Calculated properties

Calculations on Cs3NaLiF5 (Cm) with DD-r2SCANH with spin-orbit coupling yield a calculated band-gap energy of 10.96 eV.
Calculations on LuPd2Sb (Fm-3m) with GGA-PBE yield a mass density of 10.98 g cm⁻³, a formation energy ΔEcp relative to the most competing phases of 69 meV atom⁻¹, a cohesive energy (E_coh) of 4.39 eV/atom and a DOS at EF of 0.28 per eV per atom.
Calculations on ZrCoRhSn (F-43m) with r²SCAN yield a net magnetization of 0.50 Bohr magnetons per atom.
Calculations on tetragonal BiOI (P4/nmm) with r2SCAN+rVV10 yield an average volume per atom of 24.5 Å^3/atom. In experiments on it, the volume is 24.16 Å³/atom (diffraction).